Computed values

We ran DFT (r2SCAN) on cubic perovskite cesium magnesium fluoride and found that its volume is 14.8 Å3/atom.
When MgCd5S2Te4 (P3m1) is calculated with DFT (LDA), the volume is 29.3 Å3/atom.
When cubic BaBi$_2$ (Fd-3m, No. 227) is calculated with hybrid DFT (HSE06), the volume is 36.3 Å3/atom.
We ran DFT (PBEsol) on rhombohedral Be$_4$CdSe$_2$Te$_3$ (R3m, No. 160) and found that its volume is 22.1 Å3/atom.
We ran DFT (PBEsol) on B5PAs4 (R3m) and found that its volume is 13.2 Å3/atom.
When cubic Sr$_3$MgO$_4$ (Pm-3m, No. 221) is calculated with hybrid DFT (HSE06), the volume is 15.7 Å3/atom.
When monoclinic Mg$_4$Zn$_3$CdSe$_8$ (C2, No. 5) is calculated with DFT (PBEsol), the volume is 24.9 Å3/atom.
When wolframite-type manganese molybdate (-1.5% biaxial strain in the (001) plane) is calculated with DFT (PBEsol), the volume is 10.7 Å3/atom. Experimentally, unstrained MnMoO4 (C2/m) has a volume of 14.23 Å³/atom (diffraction).